First-principles data

Within DFT (PBEsol), NbW2C2N in Amm2 is found to have a bulk elastic modulus of 379 GPa. AlY$_2$Mg in Immm was studied in HSEsol, where its volume per atom equals 24 Å^3/atom. Within HSE06 hybrid DFT, ZnRh$_3$ in P6$_3$/mmc is found to have a N(E) within ~0.2 eV of E$_F$ of 0.561 states/eV per atom. Within DFT (PBEsol), TaMg$_3$N$_3$ in Cmcm is found to have a volume per atom of 13 Å^3/atom. Within r2SCAN meta-GGA, CoLa$_6$O$_{12}$ in R-3 is found to have a total magnetic moment per atom of 0.2 μB/atom. Within vdW-DF3-opt2, Sn$_2$Ni$_3$Au$_2$ in R-3m is found to have a N(E) within ~0.2 eV of E$_F$ of 0.476 states/eV per atom. Within MACE-MPA-0 (machine-learned potential), Ru$_3$Sb$_2$ in P-3m1 is found to have a softest optical mode frequency at q = 0 (negative if unstable) of 109.8 cm⁻¹. Within PET-OMAD-S (machine-learned potential), AgYAs in P6$_3$/mmc is found to have a formation energy per atom of -0.7 eV atom⁻¹. Na2SO4 in I-42m was studied in v2-sregTM, where its calculated bandgap energy equals 4.8 eV. Within DFT (PBEsol), Al$_2$NaS$_3$I in Cm (on the lattice of AgAl2S3I) (remark: without LO-TO splitting) is found to have a highest phonon wavenumber at q = 0 (without LO–TO splitting) of 481 cm⁻¹. Within r2SCAN meta-GGA, Al$_2$In$_3$P$_4$Sb in R3m (+4.5% biaxial strain in the (0001) plane) is found to have a softest optical mode frequency at q = 0 (negative if unstable) of 34.69 cm⁻¹. InB$_4$P$_3$As$_2$ in I-4m2 was studied in r2SCAN meta-GGA, where its N(E) within ~0.2 eV of E$_F$ equals 0.239 states/eV per atom. bronze-phase TiO$_2$ (+1% uniaxial strain along [001]) was studied in DFT-LDA, where its volume per atom equals 12 Å^3/atom. Experiment gives unstrained TiO2 (P42/mnm) a volume of 10.41 Å³/atom (diffraction). Within r2SCAN meta-GGA, Al$_3$InP$_2$Sb$_2$ in Cm (-2% biaxial strain in the (001) plane) is found to have a volume per atom of 25 Å^3/atom. Within HSE06 hybrid DFT, BaSrCaWO6 in Cm is found to have a formation energy per atom of -2.8 eV atom⁻¹. RhLaP in I4$_1$md (-2.4% uniaxial strain along [110], other dimensions held) was studied in HISS+SOC, where its calculated bandgap energy equals 0.0 eV. Measurements on unstrained RhLaP (I41md) find a band gap of 0 eV (a metal, no gap). ZnHg$_5$S$_5$Te in Cm was studied in PET-OMat-S (machine-learned potential), where its volume per atom equals 30 Å^3/atom. AlGaAu$_2$O$_4$ in Pmma was studied in DFT (PBEsol), where its bulk elastic modulus equals 183 GPa. TiTaNb in I4mm was studied in HSE06 hybrid DFT, where its bulk elastic modulus equals 151 GPa. Hf2NbAg in P4/mmm was studied in DFT (PBEsol), where its room-temperature resistivity equals 29 uOhm cm. GdVO4 in I41/a was studied in DFT (PBEsol), where its volume per atom equals 12 Å^3/atom. When GdVO4 (I41/amd) is measured, the volume is 13.63 Å³/atom (diffraction). Within DFT (PBEsol), Ga$_2$AuCuS$_4$ in I-4 is found to have a softest optical mode frequency at q = 0 (negative if unstable) of 27.05 cm⁻¹. Within r2SCAN meta-GGA, SrCuGaN in P4/nmm (remark: doubtful) is found to have a N(E) within ~0.2 eV of E$_F$ of 0.278 states/eV per atom. KAsTe$_2$ in R3m was studied in PET-MAD-S 1.6+D3(BJ) (machine-learned potential), where its volume per atom equals 32 Å^3/atom. Within SevenNet-0 (machine-learned potential), CrB-type YGe in Cmcm (+2.4% shear strain between [010] and [100]) is found to have a strain energy per atom of 1.071 meV atom⁻¹ and a τ$_{shear}$ of 0.631 GPa. Within DFT (PBEsol), InB$_3$N$_4$ in Pm is found to have a formation energy per atom of -0.6 eV atom⁻¹. Within r2SCAN meta-GGA, NiNb$_5$ in Cmmm (+2% biaxial strain in the (001) plane) is found to have a N(E) within ~0.2 eV of E$_F$ of 1.001 states/eV per atom, a strain energy per atom of 10.91 meV atom⁻¹ and a mean in-plane stress σ$_∥$ (positive = tensile) of 4.937 GPa. Within DFT-LDA, Y6InBiC2 in Fm-3m is found to have a volume per atom of 22 Å^3/atom. Within r2SCAN+SOC, HfSi in F-43m is found to have a volume per atom of 28 Å^3/atom. In the lab, HfSi (Pnma) shows a volume of 16.97 Å³/atom (diffraction). RuPt2Al4 in R-3m was studied in r2SCAN meta-GGA, where its N(E) within ~0.2 eV of E$_F$ equals 0.252 states/eV per atom. Within r2SCAN meta-GGA, SnSi7 in Amm2 is found to have a softest optical mode frequency at q = 0 (negative if unstable) of 67.30 cm⁻¹, a directionally averaged lattice thermal conductivity κ$_L$ at 300 K of 50.28 W m⁻¹ K⁻¹ and a κ$_l$,avg (300 K, no isotope scattering) of 55.80 W m⁻¹ K⁻¹. Y4In2O in I4/mmm was studied in HSE12, where its calculated bandgap energy equals 0.0 eV.